DFT results

Q: What does DD-r²SCANH with spin-orbit coupling give for tetragonal KSrAs in P4/nmm, #129?
A: The calculated band gap is 2.16 eV.

Measurements on LiAlSe2 (Pna21) find a band gap of 3.6 eV (powder, optical band gap).
Task: estimate the r²SCANh result for LiAlSe2 in Pna21.
Answer: calculated band gap 4.40 eV

Q: What does an optimally tuned hybrid with spin-orbit coupling give for trigonal InAl2P3 in P3m1, #156?
A: The calculated band gap is 2.09 eV.

Experimentally, K0.5Bi0.5TiO3 (alloy, P4mm) has an optical gap of 3.01 eV (ceramic, direct-gap Tauc plot, UV-visible Tauc plot).
Q: What does HSE06 hybrid DFT give for KBiTi2O6 in R3?
A: The calculated band gap is 4.10 eV.

As measured, TlI (Cmcm) has a band gap of 2.8 eV.
Task: estimate the HSE06 hybrid DFT result for rock-salt thallous iodide.
Answer: calculated band gap 2.59 eV

Q: What does r²SCAN+U give for Ca2MnFeO5 in Pnma?
A: The calculated band gap is 1.36 eV.

Q: What does r2SCAN meta-GGA give for Sc3Ni6SiB2 in R-3m?
A: The calculated band gap is 0.00 eV.

Task: estimate the HSE06+D3 result for triclinic Pd3IBr5 in P1, #1.
Answer: calculated band gap 1.52 eV

Q: What does HSE06 hybrid DFT give for RbLuSe2 in P63/mmc?
A: The calculated band gap is 2.83 eV.

Task: estimate the HSE06 hybrid DFT result for Lu3BiO6 in Cmc21.
Answer: calculated band gap 2.66 eV

Q: What does r2SCAN meta-GGA give for monoclinic La2Ni5B4 in C2/m, #12?
A: The calculated band gap is 0.00 eV.

Q: What does r²SCAN+U give for rhombohedral K2MnNb6Cl18 in R-3, #148?
A: The calculated band gap is 1.17 eV.

Task: estimate the HSE06 hybrid DFT result for monoclinic BiBr3 (bismuth(III) bromide) in C2/m, #12.
Answer: calculated band gap 3.49 eV

Task: estimate the DFT (PBE) result for hexagonal ErCuGe in P63mc, #186 (remark: 4f levels left out).
Answer: calculated band gap 0.00 eV

Task: estimate the r2SCAN meta-GGA result for LuSc2ReC4 in Immm.
Answer: calculated band gap 0.00 eV

Q: What does DD-r²SCANH with spin-orbit coupling give for tetragonal AcNbO4 in I41/a, #88?
A: The calculated band gap is 7.07 eV.

Task: estimate the HSE06 hybrid DFT result for Bi2Sn2Se5 in P-3m1.
Answer: calculated band gap 0.59 eV

Task: estimate the r2SCAN meta-GGA result for tetragonal YMg2Si2 in P4/mmm, #123.
Answer: calculated band gap 0.00 eV

Q: What does r2SCAN meta-GGA give for rhombohedral Ta3WMoC4 in R3m, #160 (spin-restricted)?
A: The calculated band gap is 0.00 eV.

Experiment gives Cu4TiSe4 (P-43m) a smallest direct gap of 1.35 eV (cubic, Cu-disordered, powder, UV-Vis spectrophotometry).
Q: What does HSEsol give for cubic Cu4TiSe4 in P-43m, #215?
A: The calculated band gap is 2.15 eV.

Q: What does r2SCAN meta-GGA give for tetragonal Zr3Ni2Al9Si2 in I4/mmm, #139?
A: The calculated band gap is 0.00 eV.

Task: estimate the HSE06 hybrid DFT result for monoclinic AlAsO3 (aluminium arsenite) in P21/c, #14.
Answer: calculated band gap 5.82 eV

Task: estimate the HSE06 hybrid DFT result for monoclinic Pd5Cl14 in C2/m, #12.
Answer: calculated band gap 1.05 eV

Task: estimate the r²SCAN+rVV10 result for hexagonal KSc2InSe4 in P63/mmc, #194.
Answer: calculated band gap 1.02 eV